First-principles data

Q: What does AM05 give for YSc2N3 (space group I4/mmm, tetragonal) ((110)-plane biaxial strain: -2.25%)?
A: The V/N is 11.9 Å³/atom.

Task: estimate the PBE result for C5Si11 (space group Pm, monoclinic).
Answer: V/N 14.4 Å³/atom

Task: estimate the MACE-MPA-0 (machine-learned potential) result for LaBN2 (space group P-1, triclinic) ((010)-plane biaxial strain: +1.5%).
Answer: V/N 13.2 Å³/atom
Measurements on unstrained LaBN2 (P-1) find a volume of 12.64 Å³/atom (diffraction).

Task: estimate the r²SCAN result for Cs2LiLuCl6 (space group R-3m).
Answer: V/N 28.8 Å³/atom

Q: What does revPBE+D3(BJ) give for SrCd2F6 (space group P-3m1, trigonal)?
A: The V/N is 14.7 Å³/atom.

Q: What does PET-OMat-S (machine-learned potential) give for ScYGa2N4 (space group Pm, monoclinic)?
A: The V/N is 13.9 Å³/atom.

Q: What does MACE-MPA-0 (machine-learned potential) give for NaLaTi2O6 (space group Pmm2, orthorhombic) (at 5 GPa)?
A: The V/N is 11.7 Å³/atom.

Q: What does PBEsol give for TiRuSi (space group Pnma, orthorhombic)?
A: The V/N is 14.2 Å³/atom.
Measurements on TiRuSi (Ima2) find a volume of 14.16 Å³/atom (diffraction).

Task: estimate the PET-OMAD-S (machine-learned potential) result for Ti4MoN5 (space group R-3m, rhombohedral) (uniaxial [0001] strain of -1.5%).
Answer: V/N 9.3 Å³/atom

Task: estimate the PBEsol result for InN.
Answer: V/N 15.4 Å³/atom
Experiment gives InN (P63mc) a volume of 15.39 Å³/atom (diffraction).

Q: What does r2SCAN+rVV10 give for Ca2SiN2Cl2 (space group C2/m, monoclinic) (at 2 GPa)?
A: The V/N is 18.8 Å³/atom.

Task: estimate the PBEsol result for ZnTe.
Answer: V/N 27.9 Å³/atom
Experimentally, it has a volume of 28.08 Å³/atom (diffraction).

Task: estimate the GFN1-xTB (tight binding) result for ordered Sn0.2Si0.8C (space group R3m, rhombohedral).
Answer: V/N 11.7 Å³/atom

Task: estimate the PET-OMAD-S (machine-learned potential) result for ordered Cd0.75Zn0.25Se (space group Pm, monoclinic) (uniaxial [100] strain of +1.6%).
Answer: V/N 26.8 Å³/atom

Q: What does PET-OMat-S (machine-learned potential) give for RuRhCo2 (space group C2/m) (+2% biaxial strain in the (100) plane)?
A: The V/N is 12.9 Å³/atom.

Q: What does PBE give for MgY4ScOs2 (space group R-3m, rhombohedral)?
A: The V/N is 22.4 Å³/atom.